Calculated properties

Task: estimate the revTPSS result for Cd4S2SeTe [Pm].
Answer: density of states within about 0.2 eV of the Fermi level 0.102 states/eV per atom

Q: What does B3LYP give for RuTe2 (ruthenium ditelluride) [Pa-3] (remark: doubtful: the step to a band edge, which was taken from another method's bands, may not hold here)?
A: The calculated smallest direct gap is 1.429 eV.

Q: What does PET-OMat-S (machine-learned potential) give for LaSm [R-3m]?
A: The formation energy is 0.00 eV per atom.

Q: What does MACE-MPA-0 (machine-learned potential) give for TiHfSr2O6 [Amm2] (-1.5% axial strain in the [010] direction)?
A: The energy relative to the unstrained cell is 2.124 meV/atom and the uniaxial stress, positive in tension is -3.401 GPa.

Q: What does DFT (PBE) give for AlScN2 [C2/m] (+0.8% biaxial strain parallel to (010))?
A: The lattice constant a is 15.98 Å, the lattice constant b is 3.042 Å, the lattice constant c is 5.361 Å, the density is 4.043 g/cm³, the mean distance to the nearest neighbour is 2.123 Å and the shortest distance from N to its first shell of neighbours is 2.057 Å.

Q: What does DFT (r2SCAN) give for ZnMg2O3 [P-3m1] (+1.6% axial strain in the [0001] direction)?
A: The lowest optical phonon at the zone centre (negative if imaginary) is 135.2 cm⁻¹, the mean electronic relative permittivity is 3.470, the long-wavelength refractive index (mean over directions) is 1.863 and the birefringence (extraordinary less ordinary index) is -0.007.

Q: What does rev-vdW-DF2 give for MoWSeTe3 [P3m1] ((0001) biaxial strain, ε∥ = -2.25%, ε⊥ = 0)?
A: The lowest optical phonon at the zone centre (negative if imaginary) is 27.69 cm⁻¹.

Task: estimate the DFT (PBE) result for CuAlO2 (cuprous aluminate) [R3m].
Answer: volume 11.5 Å³ per atom
When CuAlO2 (R-3m) is measured, the volume is 10.04 Å³/atom (diffraction).